Calculated properties

At the HSE level, Na$_2$PbSnCl$_6$ (R3) shows an average electron effective mass of 0.93 m_e. At the GLLB-SC level, GaAl$_2$N$_3$ (P3m1) shows a calculated lowest direct band-gap energy E$_{dir}$ of 4.827 eV. Experiment gives GaAl2N3 (alloy, P63mc) a band gap of 4.87 eV (film, optical transmittance and reflectance). At the BLYP level, LiYSe$_2$ (P$\bar{3}$m1) shows a V/N of 24.9 Å3/atom. At the PBEsol+DMFT level, ZrNbP (I4/mmm) shows a calculated band-gap energy of 0.00 eV. At the HISS level, Ba4MgAl (P4/mmm) shows a lowest q = 0 optical phonon frequency ν$_{opt}$ (minus sign if imaginary) of 26.69 cm-1. At the r²SCAN level, Cu$_4$HfTe$_4$ (I$\bar{4}$2m) shows a hole eff. mass (directional harmonic avg.) of 0.550 m_e. According to HSE, ordered NiSn$_{1.25}$Ge$_{0.75}$ (P$\bar{4}$3m) has a V/N of 18.2 Å3/atom. According to rVV10, TiGeS2Se2 (C2/m) (on the lattice of SiGeS2Se2) has a mean nearest-neighbour distance of 2.515 Å and a ⟨d⟩ from the Ti site to its 6 NNs of 2.459 Å. At the HISS level, VZnAl$_2$ (I$\bar{4}$m2) (remark: without LO-TO splitting) shows a highest Γ-point phonon frequency of 380 cm-1. At the PET-MAD-S 1.6 (machine-learned potential) level, W$_3$TiC$_4$ (Cmm2) shows a ΔH$_f$ of -0.33 eV per atom. At the r²SCAN level, Mg$_3$Ni$_2$Cu (Cmmm) (remark: without LO-TO splitting) shows a highest Γ-point phonon frequency of 309 cm-1. At the GGA-PBEsol level, CaCu$_4$P$_2$ (R$\bar{3}$m) shows a density of states within about 0.2 eV of the Fermi energy of 0.213 states/eV per atom.